When AlSb (F-43m) is measured, the formation enthalpy is -12.44 kcal/mol (sphalerite, 298 K, extrapolated from 800 K with constant ΔCp, solid-electrolyte emf). RPA gives zinc-blende aluminium antimonide (structure from r2SCAN with the rVV10 vdW correction) a formation energy of -0.3 eV/atom.
Measurements on ZnAl2O4 (Fd-3m) find a formation enthalpy of -493.6 kcal/mol (gahnite, 298 K). BLYP gives gahnite (zinc aluminate) a formation energy of -2.8 eV/atom.
r²SCAN gives cubic perovskite strontium titanium oxide (remark: the highest polar mode's) a TO phonon at Γ of 536 cm⁻¹.
Experimentally, CaF2 (Fm-3m) has a volume of 13.59 Å³/atom (diffraction). OFR2 gives fluorite calcium difluoride a volume of 13 Å³/atom.
As measured, Be3Al2Si6O18 (P6/mcc) has a C33 of 283.4 GPa (hexagonal, single crystal, 298 K), a C44 of 66 GPa (beryl, single crystal, adiabatic) and a C66 of 97.25 GPa (beryl). vdW-DF2 gives Be$_3$Al$_2$Si$_6$O$_{18}$ beryl an elastic constant C33 of 256 GPa, an elastic constant C44 of 60.0 GPa and an elastic constant C66 of 83.4 GPa.
Measurements on B6P (R-3m) find a band gap of 3.4 eV (rhombohedral, 298 K, indirect). CAM-B3LYP gives rhombohedral boron subphosphide in #166 (structure relaxed at the r²SCAN level) a calculated band gap of 6.0 eV.
In experiments on Co2Si (Pnma), the formation enthalpy is -27.6 kcal/mol, or -0.399 eV/atom (Co2Si type, orthorhombic). BEEF-vdW, with its ensemble's spread gives orthorhombic dicobalt silicide a formation energy of -0.4 eV/atom.
Experiment gives BaMn2As2 (I4/mmm) a = 4.154, c = 13.415 Å (tetragonal ThCr2Si2-type, 10 K, neutron powder diffraction). r2SCAN+D4 gives tetragonal barium manganese arsenide in #139 a lattice constant a of 4.145 Å and a lattice constant c of 13.423 Å.
LAK predicts that orthorhombic Mn$_2$BiO$_5$ in #55 has a spin moment of Mn of 3.27 μB.
Experimentally, Pt3V (I4/mmm) has a = 3.846, c = 7.796 Å. RPBE gives D022 Pt$_3$V a lattice constant a of 3.912 Å and a lattice constant c of 7.980 Å.
r2SCAN+rVV10 predicts that cubic mercury thiochromite in #227 (remark: without LO-TO splitting) has a highest zone-center phonon frequency of 389 cm-1.
Experiment gives YMnO3 (P63cm) a volume of 12.37 Å³/atom (180 K, diffraction). r2SCAN+D4 gives YMnO3 in P63cm a volume of 12 Å³/atom.